Calculated properties

| Crystal | Symmetry | Case | Method | Remark | E_form [eV atom⁻¹] | observed |
|---|---|---|---|---|---|---|
| CdCu2HfO4 | I4mm | - | GGA-PBEsol | - | -1.26 | - |
| ReW3 | Immm | - | r²SCAN | - | 0.03 | - |
| AgInTe2 | P-42_1m | - | PET-OMat-S (machine-learned potential) | - | -0.16 | AgInTe2 (I-42d): formation enthalpy = -115.1 kJ/mol (powder, 298 K, solid-state EMF at 420-489 K) |
| Cd3SSeTe | P3m1 | - | PET-OMat-S+D3(BJ) (machine-learned potential) | - | -0.50 | - |
| LuO3Sc | P3m1 | - | GGA-PBE | doubtful: it includes the strain energy of another functional's geometry | -3.47 | - |
| O3Y2 | P4_2/mcm | - | r²SCAN | - | -3.58 | O3Y2 (Ia-3): formation enthalpy = -1905.3 kJ/mol (298 K) |
| CO4Si | F-43m | - | PW91 | - | -1.64 | - |
| NbPt2Te6 | C2/m | - | vdW-DF-cx | - | -0.21 | - |
| Al5As2P3 | Imm2 | - | PET-OMAD-S+D3(BJ) (machine-learned potential) | - | -0.45 | - |
| Li2NbO6Sb | R3 | - | GGA-PBE | doubtful: it includes the strain energy of another functional's geometry | -1.96 | - |
| GeNi6SiTa | P-6 | - | r²SCAN | doubtful: it includes the strain energy of another functional's geometry | -0.23 | - |
| SSe3Sn2 | P-3m1 | ordered P-3m1 structure with 25% unlike-atom pairs | LDA | - | -0.35 | - |